First-principles data

PBE run on titanium orthosilicate (TiSiO₄) [Cmmm, #65] finished: hole mass (harmonic mean over directions) = 1.899 m_e, shear modulus (Hill average) = 144.5 GPa, Young's modulus (Hill average) = 359.9 GPa, Poisson's ratio (Hill average) = 0.245, longitudinal speed of sound in a polycrystal = 10.17 km/s
SevenNet-l3i5+D3(BJ) (machine-learned potential) run on K4SrSe2F2 [P4/mmm], +2.4% uniaxial strain along [001] finished: volume = 39.3 Å³ per atom
LDA run on cadmium germanium phosphide (CdGeP₂) [R3m, #160], +1.5% (0001) biaxial strain finished: volume = 22.7 Å³ per atom [measured: unstrained CdGeP2 (I-42d): volume 22.15 Å³/atom (diffraction)]
PBE run on InAl₂Sb₃ [Cm, #8] finished: mean electron effective mass = 0.15 electron masses
r2SCAN+rVV10 run on ordered Si₀.₅Ge₀.₅ [Pmma, #51], +1.2% (100) biaxial strain finished: energy relative to the unstrained cell = 3.823 meV/atom, mean in-plane stress, positive in tension = 2.362 GPa
PET-MAD-S 1.6+D3(BJ) (machine-learned potential) run on InGaPAs [Pmn2₁, #31], +1% (001) biaxial strain finished: energy relative to the unstrained cell = 1.385 meV/atom, mean in-plane stress, positive in tension = 0.921 GPa
r²SCAN run on Mn₂HgS₃ [Imm2, #44], non-spin-polarized finished: density of states within about 0.4 eV of the Fermi level = 0.804 states/eV per atom
EAM (force field) run on mu-Ta₆Co₇ finished: volume = 14.0 Å³ per atom
PBEsol run on ordered W₀.₅Mo₀.₅O₃ [Pmm2, #25] (remark: doubtful: it includes the strain energy of another functional's geometry) finished: formation energy = -2.06 eV per atom
r2SCANh run on Ag2InGaO4 [P2/m] finished: calculated smallest direct gap = 1.633 eV
PBE run on Cu₅NiSn₂ [Pmm2, #25], uniaxially strained by +0.8% along [010] finished: lattice constant a = 4.335 Å, lattice constant b = 5.455 Å, lattice constant c = 4.840 Å, density = 8.906 g/cm³, mean distance to the nearest neighbour = 2.632 Å, shortest distance from Sn to its first shell of neighbours = 2.670 Å
MACE-MPA-0 (machine-learned potential) run on lithium thiogallate (LiGaS₂) [R3m, #160] finished: lowest optical phonon at the zone centre (negative if imaginary) = 72.38 cm⁻¹
PBEsol run on KInClBr [P4mm, #99] finished: volume = 28.1 Å³ per atom
AM05 run on rock salt hafnium carbide finished: volume = 12.2 Å³ per atom
rev-vdW-DF2 run on cubic perovskite LaScO3 [Pm-3m] finished: formation energy = -3.60 eV per atom
GFN1-xTB (tight binding) run on NbMoS₄ [P6̄m2, #187], uniaxially strained by -0.75% along [112̄0] finished: volume = 17.0 Å³ per atom